Calculated properties

crystal  space group  case  measured  method  remark  result
Ga2SeS  -  sheet, +1% uniaxial strain along a shortest lattice vector  -  DFT-PBE  doubtful  directional harmonic mean hole mass ⟨1/m_h*⟩⁻¹ 2.118 m0
Pb2FeTaO6  P4/mmm  +5.4% shear strain between [110] and [001]  unstrained Pb2FeTaO6 (alloy, R3m): ordered moment = 3.08 μB (for Fe, 10 K, neutron powder diffraction)  PBE+U  not the ground state  largest atomic spin magnetic moment 4.178 μB
α-PbO2-type tin dioxide  -  -0.75% [100] uniaxial strain  -  DFT (r2SCAN)  -  energy relative to the unstrained structure 0.332 meV/atom; axial stress under uniaxial loading (tensile positive) -1.150 GPa
Na2AlBC2  P-6m2, #187  pressure: 4 GPa  -  DFT-PBEsol  -  lowest Γ-point phonon frequency excluding acoustic modes (imaginary reported as negative) 126.7 cm⁻¹